Computed values

Calculations on Mg7CaSe8 (space group No. 216) with MS2 (remark: doubtful: it includes the strain energy of another functional's geometry) yield a formation enthalpy of -1.4 eV per atom.
Calculations on BaSrAlGe (space group Amm2) with hybrid DFT (HSE06) yield a transverse wave speed cT in a polycrystalline solid of 2.314 km/s and an elastic Debye temperature θD of 236.1 K.
With hybrid DFT (HSE06), we obtain for Ag2Sc3In (space group No. 123) a volume of 21 Å³/atom.
Calculations on rhombohedral Ni3C (+1.2% biaxial strain in the (0001) plane) with DFT (r2SCAN) (remark: without LO-TO splitting) yield a top zone-centre optical mode of 682 cm^-1.
Calculations on V2SrBa2O8 (space group No. 166) with revPBE0 yield a bulk modulus B0 of 71 GPa.
With PBEsol+DMFT, we obtain for CoGe (space group No. 62) (-2% biaxial strain in the (010) plane) a highest long-lived on-site d-electron moment in the paramagnetic (PM) phase of 0.186 Bohr magnetons, a highest instantaneous on-site magnetic moment of the d electrons of 1.369 Bohr magnetons and a quasiparticle mass enhancement of 1.371.
Calculations on SbTe2 (space group No. 12) with r2SCAN+D3(BJ) yield a volume of 34 Å³/atom.
With DFT-PBEsol, we obtain for GaIr3Lu2 (space group No. 166) an electron-phonon resistivity at 300 K of 33 μΩ cm.
Calculations on MgBa2O3 (space group No. 164) with PBEsol+D3(BJ) yield a volume of 16 Å³/atom.
Calculations on B5N3Sb2 (space group Imm2) with mBEEF yield a formation enthalpy of 0.0 eV per atom.
Calculations on Fr2WOCl5 (space group I4mm) with TM yield a volume of 29 Å³/atom.
With r2SCAN+SOC, we obtain for Mg2Y2LuIn (space group P-3m1) (-0.75% biaxial strain in the (0001) plane) a mean density of states in a window of roughly ±0.2 eV centred on EF of 0.713 states/eV per atom, an E(ε) − E(0) of 1.295 meV/atom and a mean in-plane normal stress in the tension-positive convention of -1.087 GPa.
When unstrained ZnP2 (P41212) is measured, the band gap is 2.21 eV (optical spectra). Calculations on alpha-ZnP2 (space group P43212) (+3% shear strain between [001] and [100]) with AM05+U yield a calculated energy gap of 1.4 eV.
Calculations on Au2In2S3Se (space group C2) with DFT-PBEsol (remark: without LO-TO splitting) yield a top zone-centre optical mode of 338 cm^-1.
With rVV10, we obtain for Pt2ZrSe5Te (space group No. 8) (remark: without LO-TO splitting) a top zone-centre optical mode of 248 cm^-1.
Calculations on TaRuAl (space group Cmcm) with DFT (r2SCAN) yield a density of 10.90 g/cm^3, a nearest-neighbor distance averaged over all atoms of 2.617 Å, a lattice parameter along the a axis of 4.189 Å, a b lattice parameter of 8.702 Å, a c lattice constant of 5.164 Å and a ⟨d⟩ from the Ta site to its 15 NNs of 3.002 Å.